GGA-PBE run on AgBi3Na2S6 (space group C2/m, monoclinic), +0.5% isotropic strain within the (001) plane finished: hole mass (harmonic mean over directions) = 0.512 m_e, energy relative to the unstrained cell = 0.312 meV/atom, mean in-plane stress, positive in tension = 0.411 GPa
GGA-PBEsol run on fluorite-type CoSi2, +0.8% isotropic strain within the (001) plane finished: density of states within about 0.2 eV of the Fermi level = 0.342 states/eV per atom, mean Fermi velocity = 7.440 10⁵ m/s, energy relative to the unstrained cell = 1.059 meV/atom, mean in-plane stress, positive in tension = 1.703 GPa
GGA-PBEsol run on MnO3Pb (space group R-3c, rhombohedral), at a pressure of 2.5 GPa finished: volume = 11.1 Å³ per atom
GGA-PBE run on O6PbSrTi2 (space group Pmm2, orthorhombic), with the lattice vectors of BaSrTi2O6 finished: mean distance to the nearest neighbour = 2.030 Å, mean distance from the Pb site to its 12 nearest neighbours = 2.885 Å
PET-OMat-S (machine-learned potential) run on BIn3Sb4 (space group Pm, monoclinic) finished: lowest optical phonon at the zone centre (negative if imaginary) = 23.73 cm⁻¹
WC run on AlNi2Ru (space group Fm-3m, cubic) finished: net moment = 0.23 μB per atom
PBE+U run on FeKLiO2 (space group Cccm, orthorhombic) finished: lattice constant a = 8.955 Å, lattice constant b = 9.000 Å, lattice constant c = 6.866 Å
WC run on L12 TiPd3 (space group Pm-3m) finished: mean Fermi velocity = 2.524 10⁵ m/s
GGA-PBEsol run on AuCaNiP2 (space group I-4m2, tetragonal) finished: energy of formation = -0.61 eV per atom
r²SCAN run on AuCu7O4 (space group P2/m, monoclinic) finished: hole mass (harmonic mean over directions) = 0.409 m_e
r²SCAN run on FeO3Sb (space group P4mm, tetragonal) finished: net moment = 0.00 μB per atom
PET-OMat-S (machine-learned potential) run on B1 ClLi, +0.8% uniaxial deformation along [001] finished: volume = 17.1 Å³ per atom [observed: unstrained ClLi (Fm-3m): volume = 17.00 Å³/atom (diffraction)]
rev-vdW-DF2 run on N2SnZn (space group R3m, rhombohedral) finished: volume = 14.2 Å³ per atom
GGA-PBEsol run on ordered NbS0.5Se1.5, freestanding sheet finished: density of states within about 0.2 eV of the Fermi level = 0.794 states/eV per atom
r²SCAN run on Mo2STe7W2 (space group Pm, monoclinic), -1% uniaxial deformation along [100] (remark: doubtful) finished: mean electron mass = 0.53 electron masses
HSE run on rutile F2Ni (space group P4_2/mnm, tetragonal) (remark: not the ground state) finished: theoretical band gap = 5.52 eV [observed: band gap = 9.0 eV]